* Rb2NaIrCl6 (space group P-3m1): r2SCAN+rVV10 V/N 27 Å3/atom
* VFe6Pd12 (space group R-3): DFT (r2SCAN) V/N 14 Å3/atom
* anti-K2NiF4-type Ba₄Sb₂O: r2SCAN+rVV10 V/N 36 Å3/atom [experiment: volume = 33.55 Å³/atom (diffraction)]
* Pt₁₂Al₃Sb (space group P4/mmm): DFT (r2SCAN) V/N 15 Å3/atom
* Nb₂Co₂Zn (space group Immm): DFT (r2SCAN) V/N 14 Å3/atom
* La₂MgPd₄Ge₃ (space group P4̄m2): DFT (r2SCAN) V/N 20 Å3/atom
* RbCe₂AgSe₄ (space group Cmcm): r2SCAN+rVV10 V/N 29 Å3/atom
* YGaSn₂ (space group I4/mmm): DFT (r2SCAN) V/N 24 Å3/atom
* ZrTiNb (space group Pm): DFT (r2SCAN) V/N 19 Å3/atom
* Ni3Rh7 (space group P-1): DFT (r2SCAN) V/N 13 Å3/atom
* Cd₂TcBr₈ (space group C2/m): r2SCAN+rVV10 V/N 30 Å3/atom
* PdAu₂Sn₃ (space group R3̄c): DFT (r2SCAN) V/N 22 Å3/atom